First-principles data

CuZn2Al in Pmmn | SG4 | volume per atom 13.7 A^3/atom
Ga₇N₂P₂As₃ in R3m, under biaxial strain of +1.5% in the (0001) plane | DFT (r2SCAN) | min. optical phonon freq. at Γ (imag. as negative) 39.38 cm⁻¹
ZnCaSrS₃ in C2/c | DFT-PBEsol | electron effective mass 0.26 m_0
AuAs in Imma | DFT-PBEsol | ρ_calc 11.45 g/cc | mean NN distance 2.517 Å | unit cell dimension a 3.627 Å | cell parameter along the b axis 10.25 Å | cell parameter along the c axis 4.241 Å | avg. NN distance at the As site (4 neighbors) 2.517 Å
BaAu2SiTe4 in I222 | LC-ωPBE | calculated smallest direct gap 5.243 eV
Sr2SF2 in P-3m1 | DFT-PBEsol | bulk modulus B 62 GPa
ZnTiN2 in I-42d | PET-MAD-S 1.6 (machine-learned potential) | volume per atom 11.9 A^3/atom
MgSiO3 in R32, at 4 GPa | DFT (r2SCAN) | volume per atom 8.5 A^3/atom [measured: MgSiO3 (Pbca) at ambient pressure: volume 10.41 Å³/atom (diffraction)]
Mg₂SeTe in P3m1, biaxially strained by -1.5% in the (0001) plane, cell otherwise fixed | GW (G0W0 from PBEsol) | calculated smallest direct gap 3.062 eV
Ag₃CuNa₂Cl₆ in C2 | DFT (r2SCAN) | highest Γ-point phonon frequency of the simulation cell 236.1 cm⁻¹
Zn₂Mg₂S₃Te in P3m1, external pressure of 4 GPa | hybrid DFT (HSE06) | unit cell dimension a 3.953 Å | cell parameter along the c axis 13.11 Å | ρ_calc 3.773 g/cc | mean NN distance 2.395 Å | smallest first-neighbour distance of sulfur 2.310 Å | maximum first-shell bond length around sulfur 2.409 Å
LuGeS in P4/nmm | hybrid DFT (HSE06) | formation energy per atom -1.40 eV per atom
BaMgIn3 in I-4m2 | AM05 | volume per atom 28.7 A^3/atom
TiO2-II in Pbcn, -0.5% biaxial strain in the (001) plane | GFN1-xTB (tight binding) | calculated band gap 2.03 eV [measured: TiO2 (Pbcn): optical gap 3.18 eV (nanostructure, roughly, taken as an indirect gap, at an unstated temperature, by EELS and diffuse reflectance, on a nanocrystalline powder)]
Zr₂NaPTe₂ in R-3m, cell parameters taken from NaZr₂AsTe₂ | DFT-PBEsol | min. optical phonon freq. at Γ (imag. as negative) 76.15 cm⁻¹
Ni₂TaTi₃ in Fmm2 | DFT-PBEsol | min. optical phonon freq. at Γ (imag. as negative) 118.7 cm⁻¹ | electron-phonon interaction constant lambda 0.632 | electronic mean free path at T = 300 K 1.784 nm